Formula & Symmetry & lab value & Method & Remark & Result \\
\hline
Sr3HgPtO6 & R-3c & - & HSE06 & - & theoretical direct gap E_g^dir 2.72 eV; theoretical E_gap with SO coupling 2.43 eV; theoretical min. direct gap (incl. SOC) 2.52 eV \\
KEu(SO4)2 & P-1 & - & HSE06 & - & theoretical direct gap E_g^dir 2.78 eV \\
Na2LaInCl6 & R3 & - & HSE06 & - & theoretical direct gap E_g^dir 4.58 eV; theoretical E_gap with SO coupling 4.49 eV \\
CsRb3Br4 & Pm-3m & - & HSE06 & - & theoretical direct gap E_g^dir 5.39 eV; theoretical E_gap with SO coupling 5.23 eV; theoretical min. direct gap (incl. SOC) 5.23 eV \\
BaFeCl4 & I4_122 & - & HSE06 & - & theoretical direct gap E_g^dir 3.72 eV \\
C10H10N2O3 & P2_1 & - & r2SCAN+rVV10 & - & theoretical direct gap E_g^dir 3.92 eV \\
TlSrTiBr6 & Cc & - & HSE06 & - & theoretical direct gap E_g^dir 2.58 eV; theoretical E_gap with SO coupling 2.57 eV \\
Sr2ZnRhO6 & I4/m & - & HSE06 & - & theoretical direct gap E_g^dir 1.27 eV \\
ScNbO4 & C2/c & ScNbO4 (monoclinic wolframite-type, P2/c): band gap = 4.8 eV (powder, UV-vis diffuse reflectance) & HSE06 & - & theoretical direct gap E_g^dir 5.06 eV; theoretical E_gap with SO coupling 4.92 eV \\
Rb3V5O14 & P31m & - & HSE06 & - & theoretical direct gap E_g^dir 3.58 eV; theoretical E_gap with SO coupling 3.48 eV \\
Ce2MnO2Te2 & C2/m & - & HSE06 & - & theoretical direct gap E_g^dir 2.00 eV \\
BiCrO3 & R-3c & BiCrO3 (monoclinic distorted perovskite, C2/c): band gap = 1.4 eV (powder, soft X-ray emission and absorption) & HSE06 & - & theoretical direct gap E_g^dir 2.65 eV; theoretical E_gap with SO coupling 2.32 eV \\
KAuH2F8 & C2/m & - & r²SCAN & - & theoretical direct gap E_g^dir 2.73 eV; theoretical E_gap with SO coupling 2.72 eV \\
Hg3AsO4 & P21/c & - & HSE06 & - & theoretical direct gap E_g^dir 2.15 eV; theoretical E_gap with SO coupling 1.67 eV; theoretical min. direct gap (incl. SOC) 2.16 eV \\
NaAl2WO6 & C2/c & - & HSE06 & - & theoretical direct gap E_g^dir 2.54 eV \\
Na3Dy2AcTe6 & C2/m & - & HSE06 & 4f levels left out & theoretical direct gap E_g^dir 2.47 eV; theoretical E_gap with SO coupling 1.72 eV; theoretical min. direct gap (incl. SOC) 2.33 eV \\
RbK2Na3Br6 & C2/m & - & HSE06 & - & theoretical direct gap E_g^dir 5.47 eV; theoretical E_gap with SO coupling 5.29 eV; theoretical min. direct gap (incl. SOC) 5.29 eV \\
BiPaS4 & C2/m & - & HSE06 & - & theoretical direct gap E_g^dir 2.63 eV; theoretical E_gap with SO coupling 2.13 eV; theoretical min. direct gap (incl. SOC) 2.37 eV \\
CsKTe5 & Cm & - & HSE06 & - & theoretical direct gap E_g^dir 1.14 eV; theoretical E_gap with SO coupling 0.78 eV; theoretical min. direct gap (incl. SOC) 1.07 eV \\
C30H30ClNO6S & P1 & - & r2SCAN+rVV10 & - & theoretical direct gap E_g^dir 2.85 eV \\
AgCdAlTe3 & Cm & - & GW (G₀W₀@r2SCAN) & - & theoretical direct gap E_g^dir 1.56 eV; QP weight at the VBM 0.77; QP weight at the CBM 0.79; theoretical E_gap with SO coupling 1.46 eV; theoretical min. direct gap (incl. SOC) 1.46 eV \\
AgRe2O8 & P-1 & - & r2SCAN+rVV10 & - & theoretical direct gap E_g^dir 0.96 eV; theoretical E_gap with SO coupling 0.77 eV \\
C4H8CuN2O6 & P21/c & - & HSE06 & - & theoretical direct gap E_g^dir 4.32 eV \\
Sr2GaUO6 & P2_1/c & - & HSE06 & - & theoretical direct gap E_g^dir 4.02 eV \\